Calculated properties

A 2D form of SnGe$_{3}$Se$_{4}$ (strained +1.6% along both in-plane axes) was studied in HSE06@PBE, where its theoretical smallest direct gap equals 1.682 eV.

monoclinic ZrO$_{2}$ ((001)-plane biaxial strain: +1.5%) was studied in BLYP, where its theoretical smallest direct gap equals 3.703 eV. When unstrained ZrO2 (monoclinic, P21/c) is measured, the smallest direct gap is 5.3 eV (electron energy loss spectroscopy).

A sheet of MoSSe was studied in HSE06@PBE, where its theoretical smallest direct gap equals 2.345 eV.

cubic Li$_{4}$Br$_{3}$Cl in #221 was studied in PBEsol+D3, where its theoretical smallest direct gap equals 5.386 eV.

bayerite H$_{3}$AlO$_{3}$ in #14 ((100)-plane biaxial strain: -1%) was studied in PBE0@PBE, where its theoretical smallest direct gap equals 8.335 eV.

Within rSCAN, Al2O3 in R3m (+1.6% uniaxial strain along [0001]) is found to have a theoretical smallest direct gap of 4.757 eV. In experiments on unstrained Al2O3 (R-3c), the band gap is 8.8 eV.

tetragonal strontium hafnium zirconium oxide (Sr$_{2}$HfZrO$_{6}$) in #123 was studied in HSE03, where its theoretical smallest direct gap equals 5.103 eV.

Within r²SCAN0, orthorhombic Ga$_{4}$P$_{2}$AsSb in #25 ((100)-plane biaxial strain: +1%) is found to have a theoretical smallest direct gap of 1.785 eV.

Within GGA-PBEsol, β-Y$_{2}$Si$_{2}$O$_{7}$ in #12 (applied [010]–[100] shear of +3.38%) is found to have a theoretical smallest direct gap of 4.739 eV.

Within optB88-vdW, Zn2InAl3O8 in Cm (-4.5% biaxial strain in the (010) plane, other dimensions held) is found to have a theoretical smallest direct gap of 2.720 eV.

Within HSE, monoclinic SiGe in #11 is found to have a theoretical smallest direct gap of 1.271 eV.

orthorhombic GeTiO$_{4}$ in #65 was studied in PBE0, where its theoretical smallest direct gap equals 3.551 eV.

Within PBE0@PBE, Ag4ClI3 in P3m1 (-1% uniaxial strain along [11-20]) is found to have a theoretical smallest direct gap of 2.802 eV.

Within HSE, Sc2Ge2Se5 in P-3m1 is found to have a theoretical smallest direct gap of 1.181 eV.

rhombohedral bismuth ruthenium titanium oxide (Bi$_{2}$RuTiO$_{6}$) in #148 was studied in HSEsol, where its theoretical smallest direct gap equals 1.650 eV.

Within GW (G₀W₀@PBE), 4H-SnS$_{2}$ in #186 (+1.6% (0001) biaxial strain, out-of-plane dimension fixed) is found to have a theoretical smallest direct gap of 2.244 eV. In experiments on unstrained SnS2 (P-3m1), the smallest direct gap is 2.88 eV (optical measurement).

monoclinic HfSn$_{2}$GeN$_{4}$ in #8 (+0.75% uniaxial deformation along [100]) was studied in HSE06@PBE, where its theoretical smallest direct gap equals 2.330 eV.

orthorhombic CsGeI$_{2}$Br in #47 ((001)-plane biaxial strain: -1%) was studied in r²SCAN, where its theoretical smallest direct gap equals 1.999 eV.

monoclinic indium gallium aluminum phosphide (InGa$_{2}$AlP$_{4}$) in #8 was studied in GGA-PBEsol, where its theoretical smallest direct gap equals 1.228 eV.

Within GW (G₀W₀@PBE), trigonal magnesium cadmium mercury sulfide (MgCdHgS$_{3}$) in #156 is found to have a theoretical smallest direct gap of 1.337 eV.

Within r²SCAN, rhombohedral LiAsF$_{6}$ in #148 ((0001)-plane biaxial strain: -0.8%) is found to have a theoretical smallest direct gap of 6.578 eV.

Within HSE06@PBE, tetragonal LiNaB$_{2}$O$_{4}$ in #82 (at p = 1.5 GPa) is found to have a theoretical smallest direct gap of 8.696 eV.

Within LDA, tetragonal lithium beryllium arsenide (LiBeAs) in #129 (-2% uniaxial deformation along [100]) is found to have a theoretical smallest direct gap of 1.171 eV.

rutile SnO$_{2}$ (applied [100]–[001] shear of +1.5%) was studied in GW (G₀W₀@PBE), where its theoretical smallest direct gap equals 1.733 eV. Measurements on SnO2 (P42/mnm) find a band gap of 3.5 eV (n-type electrode).

monoclinic GeSiN$_{2}$O in #9 (-1% uniaxial deformation along [010]) was studied in GGA-PBEsol, where its theoretical smallest direct gap equals 3.857 eV.

orthorhombic gallium aluminum arsenide (GaAlAs$_{2}$) in #21 ((010)-plane biaxial strain: +1.5%) was studied in GGA-PBE, where its theoretical smallest direct gap equals 0.729 eV.

fluorite HfO$_{2}$ was studied in GW (G₀W₀@PBE), where its theoretical smallest direct gap equals 5.159 eV. Experiment gives HfO2 (monoclinic, P21/c) a smallest direct gap of 5.61 eV (powder, 300 K, diffuse reflectance).

orthorhombic scandium aluminum nitride (Sc$_{3}$AlN$_{4}$) in #65 was studied in HSE, where its theoretical smallest direct gap equals 1.297 eV.

Within RPBE, zinc-blende AlN is found to have a theoretical smallest direct gap of 4.164 eV. In experiments on AlN (F-43m), the smallest direct gap is 5.93 eV (film, spectroscopic ellipsometry).

Within GGA-PBE, 8H-SiC in #186 (-1.5% uniaxial deformation along [11$\bar{2}$0]) is found to have a theoretical smallest direct gap of 2.782 eV. Measurements on unstrained SiC (cubic, F-43m) find a smallest direct gap of 6.0 eV (300 K).

Within PBE0@PBE, monoclinic NbAlN$_{2}$Br$_{2}$ in #6 is found to have a theoretical smallest direct gap of 3.982 eV.

tetragonal lanthanum bismuth gallium oxide (LaBiGa$_{2}$O$_{6}$) in #123 was studied in mBJ, where its theoretical smallest direct gap equals 3.302 eV.